{"compound": "Ga₃AlAs₄", "space_group": "P3m1", "system": "(112̄0) face, 6.1 Å thin film", "method": "PBE0@PBE", "computed band-gap energy [eV]": 2.17, "observed": "Ga0.75Al0.25As (alloy, F-43m): band gap = 1.81 eV (film, 300 K, direct, reflectivity)"}
{"compound": "Al₂S₃", "space_group": "R3̄c", "method": "PBE0@PBE", "computed band-gap energy [eV]": 4.09, "observed": "Al2S3 (P61): band gap = 4.1 eV"}
{"compound": "HfFe₆Ge₆", "space_group": "P6/mmm", "method": "DFT-PBEsol", "remark": "not the ground state", "computed band-gap energy [eV]": 0.00}
{"compound": "Nb4C2PS", "space_group": "P-6m2", "system": "(11-20) surface, 6.6 Å film", "method": "DFT-PBE", "computed band-gap energy [eV]": 0.00}
{"compound": "InN", "space_group": "F4̄3m", "method": "DFT-HSE06", "computed band-gap energy [eV]": 0.39, "observed": "band gap = 0.61 eV (zincblende, direct)"}
{"compound": "Ge₂Sb₂Se₅", "space_group": "P3̄m1", "system": "two-dimensional crystal, 1 layer thick", "method": "HSE06@PBE", "computed band-gap energy [eV]": 0.88}
{"compound": "MnNiAlSi", "space_group": "F-43m", "system": "(110) surface, 4.0 Å film", "method": "DFT (LDA)", "computed band-gap energy [eV]": 0.00}
{"compound": "Na₂PdAs₂", "space_group": "Cmcm", "system": "(1 0 0) face, 12.0 Å thin film", "method": "DFT-PBEsol", "computed band-gap energy [eV]": 0.00}
{"compound": "CSi₂N₄", "space_group": "P2₁/m", "system": "(0 1 0) face, 5.5 Å thin film", "method": "HSE06@PBE", "computed band-gap energy [eV]": 3.83}
{"compound": "hexagonal diamond Si", "method": "PBE0@PBE", "computed band-gap energy [eV]": 1.54, "observed": "band gap = 1.2 eV (4-layer polytype, optical transmission)"}
{"compound": "Si₃N₄", "system": "(0001) slab, ~7 Å thick, outermost N replaced by Sb", "method": "DFT-PBEsol", "computed band-gap energy [eV]": 1.51}
{"compound": "Cs₂PbCl₆", "space_group": "I4/mmm", "method": "DFT-HSE06", "computed band-gap energy [eV]": 2.55}
{"compound": "In2AlAsSb2", "space_group": "Imm2", "system": "(010) surface, 19.8 Å film", "method": "DFT (LDA)", "computed band-gap energy [eV]": 0.35}
{"compound": "rutile HfO₂", "method": "HSE06@PBE", "computed band-gap energy [eV]": 5.68, "observed": "HfO2 (monoclinic, P21/c): band gap = 6.0 eV (approximate)"}
{"compound": "Nb₂O₅", "space_group": "Pbam", "method": "DFT-PBE", "computed band-gap energy [eV]": 2.48, "observed": "Nb2O5 (phase not stated): band gap = 3.4 eV (n-type)"}
{"compound": "Ta₉FeCoS₆", "space_group": "P6̄", "method": "DFT-r2SCAN", "remark": "doubtful", "computed band-gap energy [eV]": 0.00}
{"compound": "Mg₂H₂O₃", "space_group": "P3̄m1", "system": "two-dimensional crystal, 1 layer thick", "method": "r2SCAN+D3(BJ)", "computed band-gap energy [eV]": 3.39}
{"compound": "Nb₃Sn", "space_group": "Pm3̄m", "system": "(1 1 1) face, 9.6 Å thin film", "method": "DFT-PBE", "computed band-gap energy [eV]": 0.00, "observed": "bulk Nb3Sn (A15, Pm-3n): band gap = 0 eV (a metal, no gap)"}
{"compound": "CdAs", "space_group": "Pbca", "system": "(0 1 0) face, 7.8 Å thin film", "method": "HSE06@PBE", "computed band-gap energy [eV]": 1.24}
{"compound": "InGaSe₂", "space_group": "R3m", "system": "two-dimensional crystal, thickness of 3 layers", "method": "HSE06@PBE", "computed band-gap energy [eV]": 1.34}
{"compound": "Ti₂V₂CN", "space_group": "C2/m", "system": "(1 0 0) face, 3.4 Å thin film", "method": "DFT-r2SCAN", "computed band-gap energy [eV]": 0.00}
{"compound": "SnP2S6", "space_group": "R3", "method": "HSE06@PBE", "computed band-gap energy [eV]": 2.06, "observed": "band gap = 2.3 eV (layered rhombohedral R3, single crystal, UV-Vis-NIR transmission)"}
{"compound": "Cd3F2Br4", "space_group": "I4/mmm", "method": "HSE06@PBE", "computed band-gap energy [eV]": 2.99}
{"compound": "BiSbSTe₂", "space_group": "R3m", "system": "two-dimensional crystal, 1 layer thick", "method": "HSE06@PBE", "computed band-gap energy [eV]": 1.24}
{"compound": "Sn₂Ge₂H", "system": "two-dimensional crystal, F substituted for the outermost H atoms", "method": "DFT-PBE", "computed band-gap energy [eV]": 0.00}
{"compound": "BiSbSeS₂", "space_group": "R3m", "method": "PBE+D3(BJ)", "computed band-gap energy [eV]": 0.30}
{"compound": "NiAs-type VP", "system": "(101̄0) face, 5.4 Å thin film", "method": "DFT-PBE", "computed band-gap energy [eV]": 0.00}
{"compound": "ferroelectric LiNbO₃", "space_group": "R3c", "method": "DFT-PBEsol", "computed band-gap energy [eV]": 3.47, "observed": "band gap = 4.0 eV (approximate)"}
{"compound": "CdI2-type TiTe₂", "method": "DFT (LDA)", "computed band-gap energy [eV]": 0.00, "observed": "band gap = 0 eV (metallic, no gap)"}
{"compound": "Ga2PAs", "space_group": "Cm", "method": "PBEsol0", "computed band-gap energy [eV]": 2.58, "observed": "GaP0.5As0.5 (alloy, F-43m): band gap = 2.05 eV"}
{"compound": "2H-SiGe", "system": "(101̄0) face, H-terminated 16.9 Å slab", "method": "DFT-PBE", "computed band-gap energy [eV]": 0.64, "observed": "Si0.5Ge0.5 (alloy, amorphous): optical gap = 1.43 eV (film, hydrogenated a-Si,Ge:H, about 50 at.% Ge, magnetron sputtered, Tauc plot)"}
{"compound": "monoclinic Ga₂Se₃", "system": "(0 1 0) face, 17.5 Å thin film", "method": "HSE06@PBE", "computed band-gap energy [eV]": 2.14, "observed": "bulk Ga2Se3 (β, Cc): band gap = 1.98 eV (300 K, electrical)"}